Computed values

- TlInSn<sub>2</sub>Bi<sub>2</sub> (#6), superlattice, 2/2 stacking: LDA energy of formation 0.06 eV per atom
- W<sub>4</sub>BC (#13), superlattice, 1/1 stacking: MS2 (remark: doubtful: it includes the strain energy of another functional's geometry) energy of formation 0.00 eV per atom
- Ta<sub>2</sub>Nb<sub>2</sub>FePt (#65), superlattice, 2/2 stacking: r2SCAN mean distance from Pt to its 10 nearest neighbours 2.692 Å
- Cr<sub>3</sub>Mo<sub>3</sub>Si<sub>2</sub> (#148), superlattice, 2/2 stacking: r2SCAN energy of formation -0.18 eV per atom
- LiYbAg2Sb2 (P-3m1): HSE06 computed band gap 0.00 eV
- MgCo<sub>2</sub>In (#123): TM computed band gap 0.00 eV
- Mg2Ag2AsP (P4mm), 3 + 3 superlattice: PBEsol volume 18.0 Å³ per atom
- CaMg<sub>2</sub>InO (#123): AM05 density of states within about 0.4 eV of the Fermi level 0.311 states/eV per atom
- Ni<sub>2</sub>SnTe<sub>2</sub>, atomically thin sheet, bilayer, parallel stacking, Te over Te: TM density of states within about 0.2 eV of the Fermi level 0.618 states/eV per atom
- IrGe (#62): PBEsol energy of formation -0.34 eV per atom [measured: formation enthalpy = -66.2 kJ/mol (by direct synthesis calorimetry)]
- Ba<sub>2</sub>MgCu<sub>3</sub>P<sub>4</sub> (#115): LDA density of states within about 0.4 eV of the Fermi level 0.209 states/eV per atom
- WNbSe<sub>2</sub>S<sub>2</sub> (#156), superlattice, 4/4 stacking: rev-vdW-DF2 energy of formation -0.88 eV per atom
- Pd3Sn (Pmmn): optB88-vdW density of states within about 0.4 eV of the Fermi level 0.406 states/eV per atom
- VSe<sub>2</sub>H, atomically thin sheet, 180°-twisted bilayer, Se-on-H stacking: r2SCAN+D3(BJ) ionization potential 5.72 eV
- Hf2RuRh (P4/mmm), 1 + 1 superlattice: LDA energy of formation -0.81 eV per atom
- PdCuSe<sub>4</sub> (#10): PBEsol bulk modulus 48 GPa